Simulation summary

δ-WN [P-6m2], Mo substituting for W, 1 in 18
functional: PBE
density of states within about 0.4 eV of the Fermi level: 0.505 states/eV per atom

ZnO (zinc(II) oxide) [F-43m, #216], (110) slab, 4.9 Å film
functional: rigid-ion Morse (force field)
surface energy: 1.29 J/m²

Ga2O3 [R-3], (11-20) surface, 10.2 Å film
functional: PBE
electron affinity: 5.62 eV
experimental value: Ga2O3 (C2/m): electron affinity 4 eV

Ag3CdMg2 [P-3m1, #164]
functional: PET-MAD-S 1.6 (machine-learned potential)
energy of formation: -0.17 eV per atom

Al3GaB2N6 [Cm, #8]
functional: PET-OMAD-S (machine-learned potential)
shear modulus (Hill average): 91.80 GPa
Young's modulus (Hill average): 233.1 GPa
Poisson's ratio (Hill average): 0.270
longitudinal speed of sound in a polycrystal: 8.960 km/s
transverse speed of sound in a polycrystal: 5.032 km/s
elastic Debye temperature: 779.4 K

AlHf(11-20) surface [P-6m2, #187], 6.1 Å film
functional: PBE
density of states within about 0.2 eV of the Fermi level: 0.559 states/eV per atom

TaNaN2(11-20) surface [R-3m, #166], 6.2 Å film
functional: r2SCAN
mean distance to the nearest neighbour: 2.074 Å
distance between the film's outermost nuclei: 5.027 Å
shortest distance between two atoms: 1.915 Å

InGa5N6 [P31m], (10-10) surface, 14.6 Å film
functional: PW91
ionization potential: 6.06 eV

ZrGeSi4N8 [Pm, #6]
functional: PBEsol
computed band gap: 2.55 eV

HfMoFe2Sb2 [R3m], (11-20) surface, 6.3 Å film
functional: RPBE+U
remark: doubtful: it includes the strain energy of another functional's geometry
surface energy: 1.66 J/m²

galena (lead(II) sulfide) [Fm-3m, #225]
functional: PBE
volume: 27.1 Å³ per atom
experimental value: volume 25.98 Å³/atom (200 K, diffraction)

GaInSe2 [Cm, #8], 2D form, 1 layer
functional: PBE+D3(BJ)
remark: doubtful
electron affinity: 4.20 eV